Simulation summary

We ran LDA on anatase HfO2 [I41/amd] and found that its calculated E_g (direct) is 4.534 eV. Measurements on HfO2 (phase not stated) find a smallest direct gap of 5.9 eV. We ran optB88-vdW on SiO2 [P6222, #180] (at 6 GPa) and found that its mean atomic volume is 13.2 Å^3/atom. Experimentally, SiO2 (P6222) at ambient pressure has a volume of 13.23 Å³/atom (diffraction). When Pb2Si3Ge5 [I-4m2, #119] (on the lattice of Sn2Si3Ge5) is calculated with PBEsol, the density of states at the Fermi energy is 0.058 states/eV per atom. When aluminum indium gallium oxide (AlInGa2O6) [P-3m1, #164] is calculated with PBE (remark: doubtful: it includes the strain energy of another functional's geometry), the formation energy per atom is -1.92 eV/atom. When Al2PSb [R-3m, #166] is calculated with WC, the calculated E_gap is 0.00 eV. We ran TPSS on Al2BN3 [P3m1, #156] and found that its hole effective mass m_h* harmonically averaged over directions is 0.812 mₑ. We ran PET-OMat-S (machine-learned potential) on nickel sulfide (Ni3S4) [Fd-3m, #227] (+1.5% uniaxial strain along [111]) and found that its mean atomic volume is 15.0 Å^3/atom. When unstrained Ni3S4 (Fd-3m) is measured, the volume is 15.10 Å³/atom (diffraction). We ran PBE on zinc-blende BP [F-43m] (-2% uniaxial strain along [110]) and found that its density ρ is 3.000 g cm⁻³, its average nearest-neighbor distance ⟨d_NN⟩ is 1.950 Å, its shortest B–X distance (X in the first shell) is 1.950 Å, its longest B bond length in the first coordination shell is 1.967 Å and its strain averaged over the two transverse directions is 0.225 %. Experiment gives unstrained BP (cubic, F-43m) a density of 2.9 g/cm³ (298 K).